Simulation summary

[rSCAN] MgSb₂O₆ (P3̄1m, No. 162): energy of formation = -1.98 eV/atom; vs experiment: MgSb2O6 (bystromite (tetragonal), P42/mnm): formation enthalpy = -1743 kJ/mol (powder, 298.15 K, high-temperature oxide melt solution calorimetry)
[GGA-PBEsol] Ga₂Al₃O₈ (C2/m, No. 12): energy of formation = -2.49 eV/atom
[GGA-PBEsol] Sc4TiCd5 (P4/mmm): energy of formation = -0.24 eV/atom
[r²SCAN] Y₂FeCoGe₄ (P1, No. 1): energy of formation = -0.52 eV/atom